Calculated properties

crystal; space group; case; theory; remark; result; expt.
M'-O4TaY; P2/c; uniaxial [001] strain of +2%; HSE06@PBE; -; calculated smallest direct gap 6.380 eV; unstrained O4TaY (C2/c): band gap 5.0 eV (transmittance)
ordered In0.5Ga0.5Sb; Cm; -; DFT-PBE; -; "lattice constant a 6.415 Å; lattice constant b 5.809 Å; lattice constant c 6.377 Å; density 6.816 g/cm³; mean distance to the nearest neighbour 2.895 Å; β of the conventional cell 118.6 °"; -
ordered As2S1.5Se1.5; -; atomically thin sheet; DFT-HSE06; -; calculated band gap 1.19 eV; -
ordered Si0.5Ge0.5; Pm; uniaxial [010] strain of -1.6%; GFN1-xTB (tight binding); -; volume 22.9 Å³ per atom; -
S4SnZr; -; atomically thin sheet; DFT (LDA); -; ionization potential 6.64 eV; -
ordered Hf0.5Zr0.5N; P-6m2; uniaxial [1-100] strain of +0.5%; AM05; doubtful; mean Fermi velocity 4.654 10⁵ m/s; -
β-N4Sn3; -; -; HSE06@PBE; -; calculated smallest direct gap 1.303 eV; N4Sn3 (Fd-3m): band gap 1.6 eV (powder, soft X-ray absorption and emission spectroscopy)
Al4SeS3; P3m1; -; PBE+D3(BJ); -; calculated band gap 1.27 eV; -
Cu2GaAlO4; Pnnm; -4.5% biaxial strain in the (001) plane, other dimensions held; CHGNet 0.3.0 (machine-learned potential); -; "energy relative to the unstrained cell 70.74 meV/atom; mean in-plane stress, positive in tension -25.46 GPa"; -
ReO3; P6322; -; DFT-r2SCAN; -; lowest optical phonon at the zone centre (negative if imaginary) 202.6 cm⁻¹; -
O2Rb2Sn; P212121; -1% equibiaxial strain in (001); PET-OMat-S+D3(BJ) (machine-learned potential); -; lowest optical phonon at the zone centre (negative if imaginary) 39.78 cm⁻¹; -
WTiS3Se; P3m1; at 1.5 GPa; rev-vdW-DF2; -; volume 18.4 Å³ per atom; -